Simulation summary

According to r2SCAN meta-GGA, SrPt2 in Fd-3m has a formation energy of -0.95 eV atom⁻¹.

According to r2SCAN meta-GGA, SrH4P2O4 in C2/c has a formation energy of -1.63 eV atom⁻¹.

According to r2SCAN+rVV10, ZnCd2Se3 in Imm2 has a formation energy of -0.75 eV atom⁻¹.

According to r2SCAN meta-GGA, Mg3SrH8 in Pm-3m has a formation energy of -0.20 eV atom⁻¹.

At the r2SCAN meta-GGA level, AlGaFe in Pmmm shows a formation energy of -0.17 eV atom⁻¹.

According to HSE06 hybrid DFT, Mn2NiTl2O6 in R-3 has a formation energy of -1.38 eV atom⁻¹.

According to r2SCAN meta-GGA, cubic Laves phase Ir2Th has a formation energy of -0.86 eV atom⁻¹. Experiment gives Ir2Th (Fd-3m) a formation enthalpy of -234 kJ/mol (high-temperature direct synthesis calorimetry).

According to r2SCAN meta-GGA, LaIn3S6 in P21/m has a formation energy of -1.18 eV atom⁻¹.

At the r2SCAN meta-GGA level, IrSc2 in Fd-3m shows a formation energy of -0.81 eV atom⁻¹.

According to r2SCAN meta-GGA, SnPdSr in Pnma (NSP calculation) has a formation energy of -0.79 eV atom⁻¹.

At the r2SCAN meta-GGA level, ScTiO in P4/nmm shows a formation energy of -2.11 eV atom⁻¹.

At the r2SCAN+rVV10 level, NaAlS2O8 in C2/m shows a formation energy of -2.06 eV atom⁻¹.

At the HSE06 hybrid DFT level, V3ScO9 in C2/c shows a formation energy of -2.70 eV atom⁻¹.

According to r2SCAN meta-GGA, LiCaBi in F-43m has a formation energy of -0.86 eV atom⁻¹.

According to r2SCAN+U, Hf2MoO6 in P-1 has a formation energy of -3.21 eV atom⁻¹.

According to r2SCAN meta-GGA, Sc5SbTe5 in Cm (NSP calculation) has a formation energy of -1.35 eV atom⁻¹.

According to r2SCAN meta-GGA, θ-Al2O3 in C2/m has a formation energy of -3.29 eV atom⁻¹. In the lab, Al2O3 (phase not stated) shows a formation enthalpy of -1676 kJ/mol (298.15 K).

According to r2SCAN meta-GGA, SnGaCu4 in Cmcm has a formation energy of -0.04 eV atom⁻¹.

At the r2SCAN meta-GGA level, CoNbAs in Pnma shows a formation energy of -0.50 eV atom⁻¹.

According to r2SCAN meta-GGA, MoCrO4 in Cmmm has a formation energy of -2.25 eV atom⁻¹.